Calculated properties

Q: What does HSE06 hybrid DFT give for CdZnSe₂ [No. 8]?
A: The calculated band gap Eg is 1.82 eV.
In experiments on CdZnSe2 (alloy, F-43m), the band gap is 2.1 eV (experimental value quoted from Adachi's 2009 compilation).

Task: estimate the evGW@r2SCAN result for Rb₄HCl₂Br [No. 10] (+0.5% [100] uniaxial strain).
Answer: calculated band gap Eg 6.95 eV

Q: What does vdW-DF2 give for 27R-silicon carbide [No. 160] ((0001)-plane biaxial strain: +1.6%, cell clamped out of plane)?
A: The calculated band gap Eg is 2.45 eV.
In experiments on unstrained SiC (α (wurtzite), P63mc), the band gap is 3.3 eV (indirect).

Task: estimate the PBEsol+DMFT result for InTiHf [No. 129] (using the HfZrIn cell parameters).
Answer: calculated band gap Eg 0.00 eV

Task: estimate the DFT-LDA result for delta-AuSn [P63/mmc] (+0.5% uniaxial strain along [11-20]).
Answer: calculated band gap Eg 0.00 eV
Experiment gives unstrained AuSn (B8_1, P63/mmc) a band gap of 0 eV (a metal, no gap).

Q: What does DFT (PBEsol) give for NiAu₂Ba [No. 166]?
A: The calculated band gap Eg is 0.00 eV.

Task: estimate the DSH result for zinc-blende magnesium telluride.
Answer: calculated band gap Eg 3.71 eV
As measured, it has a band gap of 3.5 eV (quoted in the Experimental column of Table 1).

Task: estimate the SCAN result for TaW2Mo2C5 [P3m1].
Answer: calculated band gap Eg 0.00 eV

Task: estimate the DFT (PBEsol) result for Pb3Sn2SeTe4 [I4mm] (remark: doubtful: the gap is so narrow that the bands may be crossed or inverted).
Answer: calculated band gap Eg 0.03 eV

Q: What does r2SCAN meta-GGA give for SnGe [No. 12] (under 4 GPa pressure) (remark: doubtful: the gap is so narrow that the bands may be crossed or inverted)?
A: The calculated band gap Eg is 0.08 eV.

Task: estimate the HSE06 hybrid DFT result for SnTiCaBaO₆ [No. 216].
Answer: calculated band gap Eg 4.86 eV

Task: estimate the PBE0@PBE result for vacancy-ordered double perovskite rubidium hexabromostannate ((001)-plane biaxial strain: +2.25%, cell clamped out of plane).
Answer: calculated band gap Eg 3.13 eV